Calculated properties

With r2SCAN, we obtain for the (0001) surface of SnTa2O6 in P-31m an ionization energy of 5.65 eV. With r2SCAN+rVV10, we obtain for Ga19P7Se13 in Cm a density of 4.76 g/cm³, a signed distance to the hull of all other phases (positive above) of 25 meV per atom and an atomization energy per atom of 3.61 eV/atom. With HSE06, we obtain for Ga2InN3 in Cmc2_1, no. 36 a calculated direct band gap of 2.15 eV. Calculations on ZnB12C2 in Imma (temperature: 300) with Boltzmann equation in PET-MAD, on a structure that the potential relaxed and DFT didn't yield an average lattice thermal conductivity at 300 K from the Boltzmann transport equation with a machine-learned potential of 20.36 W m-1 K-1, a MLIP-BTE lattice thermal conductivity κ_L in the best-conducting direction at 300 K of 27.33 W m-1 K-1, a lowest directional lattice thermal conductivity at 300 K from the Boltzmann transport equation with a machine-learning interatomic potential of 11.38 W m-1 K-1, a lattice thermal conductivity anisotropy ratio κ_max/κ_min at 300 K (BTE, machine-learned potential) of 2.40, a MLIP-BTE average κ_lat at 300 K with no isotope scattering of 24.56 W m-1 K-1 and a MLIP-predicted mean relative line width of the phonon modes at 300 K from the Peierls-Boltzmann equation of 0.42 %. With HSE06+D3, we obtain for AlY3S6 in Cmc2_1, no. 36 a calculated band gap of 3.11 eV. Calculations on SnCo2Zr2Te in P-4m2, no. 115 (temperature: 300, grain: 50) with Boltzmann equation in r2SCAN+rVV10 yield a Tr(κ_L)/3 at 300 K from DFT (r2SCAN) and the Boltzmann transport equation of 20.51 W m-1 K-1, a worst-direction phonon thermal conductivity k_ph at 300 K (Boltzmann transport, r2SCAN) of 20.36 W m-1 K-1, a κ_L anisotropy (max/min) at 300 K from the r²SCAN phonon BTE of 1.02, an average phonon broadening relative to mode frequency at 300 K from the BTE with the r2SCAN functional of 0.48 %, an off-diagonal share of the lattice thermal conductivity at 300 K from r2SCAN Boltzmann transport of 0.89 % and a direction-averaged κ_L (r2SCAN, phonon BTE, 300 K, grain size 50 nm) of 11.00 W m-1 K-1. As measured, CoTe2 (Pnnm) has a volume of 21.60 Å³/atom (diffraction). Calculations on orthorhombic cobalt ditelluride with r2SCAN yield an atomic volume of 22.4 Å^3/atom. Calculations on Sn2GaNa in Pna2_1, no. 33 with r2SCAN yield a net magnetic moment μ of 0.00 μB per atom.